DFT results

1. tetragonal Zr2Al5Sn [P4/mmm, No. 123], (111) facet: r2SCAN surface formation energy 1.42 J/m2
2. rhombohedral BaNiF6 [R-3m, No. 166]: r2SCAN+U mean atomic volume 13.5 Å3/atom
3. tetragonal Sr3Al2O5Cl2 [I4/mmm, No. 139]: r2SCAN+rVV10 mean atomic volume 14.5 Å3/atom [expt.: Sr3Al2O5Cl2 (P212121): volume 17.43 Å³/atom (diffraction)]
4. GaP containing 1.2×10¹⁶ magnesium atoms/cm³ at a strain of +0.45%: VASP (r2SCAN) (remark: the next with an even envelope) next-level splitting 26.0 meV
5. trigonal ThCu2As2 [P-3m1, No. 164]: r2SCAN+rVV10 mean atomic volume 19.6 Å3/atom
6. monoclinic Zr2Cu3P4 [Pm, No. 6]: r2SCAN total magnetic moment per atom 0.00 Bohr magnetons per atom
7. h-YFeO3 [P63/mmc, No. 194]: r2SCAN+U site magnetic moment (max.) 3.87 μ_B, μ_0M_s 0.00 T, min(E_non-FM) − E_FM -147 meV per magnetic atom [expt.: YFeO3 (Pnma): saturation magnetisation 0.0105 T (orthoferrite, weak net moment)]
8. rhombohedral PbZn2TiO6 [R3, No. 146]: r2SCAN+rVV10 theoretical min. direct gap 2.14 eV
9. SiGe:B (10% Ge, N_B = 10^18.5 cm⁻³, T_growth = 900 °C): HSE (25% exact exchange in Si, 33% in Ge) defect energies with mass action log10 of the hole concentration in cm⁻³ 18.50, dopant chemical potential relative to saturation -0.145 eV
10. Li2OsO5 [I4mm]: r2SCAN with spin-orbit coupling spin splitting at the top of the valence band with the r2SCAN meta-GGA 0.000 meV, r2SCAN-calculated Rashba SOC parameter α of the VB edge 0.00 eV Å, r²SCAN spin-splitting energy ΔE at the CBM 15 meV, CBM Rashba splitting parameter calculated with r²SCAN 0.17 eV Å, single-axis share of the spin texture at the conduction band minimum in r²SCAN 52 %
11. Si-polar 3C-SiC(111) surface with 2/3 ML of F and 1/3 ML of Cl at a strain of +1.7%: PBEsol grafting energy E_graft -0.960 eV per site
12. trigonal CaNiTeO6 [P312, No. 149]: r2SCAN+U mean atomic volume 12.2 Å3/atom
13. monoclinic Nb3Ru2CuSn3 [Cc, No. 9], (001) facet: r2SCAN (remark: may be polar) surface formation energy 1.86 J/m2
14. hexagonal RePt3 [P63/mmc, No. 194]: r2SCAN theoretical density 21.21 g/cm³, cohesive energy of the solid 6.23 eV/atom, density of states at the Fermi level 1.214 per eV per atom
15. As impurity in Al12Ga24N36: VASP (PBE) defect level above the VBM 0.3077 eV, nonradiative hole capture barrier 0.00511 eV, DLTS peak position 147 K, radiative electron capture coefficient 8.28 10⁻¹³ cm³/s
16. cubic HoOF [F-43m, No. 216], ion: Cu, by: interstitial: the learned potential PET-OMat (on structures that it relaxed and DFT didn't) MLIP-predicted E_m(Cu_i) 2.70 eV, energy barrier for interstitial copper migration in three dimensions from a machine-learned interatomic potential 2.70 eV
17. orthorhombic KNaCd2F6 [Pmc21, No. 26]: r2SCAN total magnetic moment per atom 0.00 Bohr magnetons per atom
18. rhombohedral AgBiTe2 [R-3m, No. 166]: HSE06 theoretical E_g 0.29 eV [expt.: AgBiTe2 (rocksalt (B1), Fm-3m): band gap 0.3 eV]
19. Pr2MgNi2 [P4/mbm], (201) surface, no spin: r2SCAN electron work function 3.01 eV
20. cubic Cs3Bi [Fm-3m, No. 225]: r2SCAN+rVV10 enthalpy of formation -0.54 eV/atom
21. Na2CdCl4 [Pbam]: r2SCAN E_ST(h⁺) 0.83 eV, energy of the self-trapped hole level above the valence band maximum 2.71 eV, hole polaron migration barrier 0.17 eV
22. ZnSiF6 [R-3]: HSE06+D3 theoretical E_g 8.59 eV
23. cubic SrPtP [P213, No. 198]: r2SCAN enthalpy of formation -1.26 eV/atom
24. HfO2: monoclinic HfO2 with 1 Al added, and 1 Hf and 2 O removed, in charge state +1, structure 613417: our DFT code (PBEsol) energy change from the start -0.25 eV
25. brannerite-type CdV2O6 [C2/m, No. 12]: r2SCAN+rVV10 mean atomic volume 11.7 Å3/atom [expt.: volume 12.01 Å³/atom (diffraction)]
26. orthorhombic ThGa [Cmcm, No. 63], (010) facet: PBE electron work function 2.80 eV
27. Ge: germanium with 1 B, 1 C and 1 H added, and 2 Ge removed, structure cabcd5: our DFT code (PBEsol) energy change from the start 0.42 eV
28. Cu_(1−x)Ti_x (x = 0.225%) with 30 nm crystallites and Σ5(310) grain boundaries: our DFT code (PBE) with saddles self-diffusion activation energy in the solute-covered boundary 1.28 eV, residual solute concentration in the matrix 0.000 at%, energy of segregation -0.877 eV, log10 hours to failure 2.60
29. rhombohedral LaGdBr6 [R3, No. 146]: r2SCAN+rVV10 theoretical E_g 3.47 eV
30. CuGaO2, doped with 10^18.5 cm⁻³ Mg, grown at 850 °C with anion share 0.6 and copper share 1: VASP (PBEsol with hybrid band edges) acceptor ionization energy 0.452 eV
31. rhombohedral KBa4B3N6 [R-3m, No. 166]: an estimate of the light of Eu²⁺ (r2SCAN+U ΔSCF, scaled to measurement, and a learned potential's force constants for a structure that it relaxed and DFT didn't) estimated energy of the Eu(II) 5d → 4f emission transition 1.88 eV
32. elpasolite Cs2NaTbCl6: r2SCAN+rVV10 enthalpy of formation -2.54 eV/atom